| crystal | symmetry | case | theory | remark | result | measured |
|---|---|---|---|---|---|---|
| hexagonal AsSc2 | P-62m, No. 189 | - | LAK | doubtful: the average over energy may be far from the value at the Fermi level itself, and can even change the other way | density of states within about 0.2 eV of the Fermi energy 0.990 states/eV per atom | - |
| BaCa2Sb2 | P-3m1 | - | PBEsol | - | harmonic mean of the directional hole effective masses 0.486 mₑ; VRH shear modulus G 17.67 GPa; Young's modulus E in the Hill approximation 44.82 GPa; elastic tensor component C11 56.09 GPa; elastic tensor component C12 25.67 GPa | - |
| orthorhombic C4Nb2TaW | Pmm2, No. 25 | - | PBEsol | - | atomic volume 11 Å³/atom | - |
| rhombohedral MgO8Sc4Zn | R3m, No. 160 | - | SCAN+rVV10 | doubtful: it includes the strain energy of another functional's geometry | heat of formation -3.5 eV/atom | - |
| orthorhombic AuTa | Pmmn, No. 59 | - | MACE-MPA-0 (machine-learned potential) | doubtful: it relaxed to a cell whose proportions differ from the given one's by over 8% | K_0 203 GPa | - |
| cubic CaCu4Y | F-43m, No. 216 | - | PBEsol | - | K_0 87 GPa | - |
| rhombohedral C2Ge3Si5 | R3m, No. 160 | at 4 gigapascals | r2SCAN | without LO-TO splitting | highest optical phonon frequency at Γ 759 1/cm | - |
| trigonal MnTe4Ti | P-3m1, No. 164 | [11-20]–[0001] shear strain: +1.5% | rVV10 | - | density of states within about 0.2 eV of the Fermi energy 0.628 states/eV per atom; spin polarisation near the Fermi level -13.57 %; largest atomic spin magnetic moment 3.007 Bohr magnetons; E_strain 0.269 meV atom⁻¹; shear stress τ 0.206 GPa | - |
| tetragonal LaOs2Si2 | I4/mmm, No. 139 | constrained to the TbOs2Si2 lattice | HSE06 | - | calculated band gap 0.0 eV | - |
| tetragonal Mn2V | I4/mmm, No. 139 | - | BLYP | - | density of states within about 0.2 eV of the Fermi energy 1.279 states/eV per atom; ⟨v_F⟩ 2.952 10⁵ m/s | - |
| tetragonal Al5AsP2Sb2 | I-4m2, No. 119 | - | HSE06 | - | lattice constant a 4.096 Å; c 28.91 Å; ρ 3.528 g/cm³; avg. NN distance r_NN 2.485 Å | - |
| orthorhombic NiRuW2 | Pmm2, No. 25 | - | revTPSS | - | calculated band gap 0.0 eV | - |
| orthorhombic As2Ge2O | Cmc21, No. 36 | - | LDA | - | heat of formation -0.4 eV/atom | - |
| tetragonal KLi2RbTe2 | P4mm, No. 99 | - | PET-OMat-S+D3(BJ) (machine-learned potential) | without LO-TO splitting | highest optical phonon frequency at Γ 333 1/cm | - |
| β-Ga2Se3 | - | +1.6% equibiaxial strain in (001) | PBEsol | doubtful | direction-averaged optical dielectric constant 8.281; orientationally averaged refractive index in the long-wavelength limit 2.878 | unstrained Ga2Se3 (F-43m): refractive index = 2.7 (Wemple-DiDomenico fit to the index from reflectance below the gap); unstrained Ga2Se3 (phase not stated): electronic permittivity = 8.9 |
| monoclinic Bi3K3SSe3Te2 | Cm, No. 8 | - | PET-OMat-S (machine-learned potential) | - | heat of formation -0.7 eV/atom | - |
| orthorhombic perovskite KNbO3 | - | - | r2SCAN | - | atomic volume 13 Å³/atom | volume = 12.94 Å³/atom (diffraction) |
| rhombohedral AlCuRu2 | R-3m, No. 166 | - | PBEsol | - | minimum optical phonon frequency ω_min at the Γ point (imaginary modes negative) 81.77 1/cm | - |
| cubic CuNiP | F-43m, No. 216 | - | PET-OMat-S (machine-learned potential) | - | VRH shear modulus G 49.38 GPa; Young's modulus E in the Hill approximation 133.3 GPa; elastic tensor component C11 200.6 GPa; elastic tensor component C12 121.2 GPa; elastic tensor component C44 57.13 GPa; Poisson's ratio from the Hill-averaged bulk and shear moduli 0.350 | - |
| tetragonal Ga4MnRe3Si4 | I4mm, No. 107 | uniaxial strain ε = +1.5% along [110] | r2SCAN | - | E_strain 2.976 meV atom⁻¹; tension-positive uniaxial stress 4.753 GPa | - |
| hexagonal AsBeNa | P63/mmc, No. 194 | - | PBEsol | - | heat of formation -0.4 eV/atom | - |
| monoclinic HfNb2Se5Te | Cm, No. 8 | - | rVV10 | without LO-TO splitting | highest optical phonon frequency at Γ 261 1/cm | - |
| tetragonal Al4Co6NbTa | I4/mmm, No. 139 | - | PBEsol | - | density of states within about 0.4 eV of the Fermi energy 0.588 states/eV per atom; VRH shear modulus G 114.2 GPa; Young's modulus E in the Hill approximation 289.6 GPa; highest Gamma-point phonon wavenumber of the calculated cell 405.1 1/cm; mixing enthalpy with respect to P4/mmm NbCo3Al2 and P4/mmm TaCo3Al2 -0.040 meV atom⁻¹; Poisson's ratio from the Hill-averaged bulk and shear moduli 0.269 | - |
| tetragonal AgAlS4Sn | I-4, No. 82 | - | r2SCAN+D3(BJ)-ATM+SOC | - | atomic volume 24 Å³/atom | - |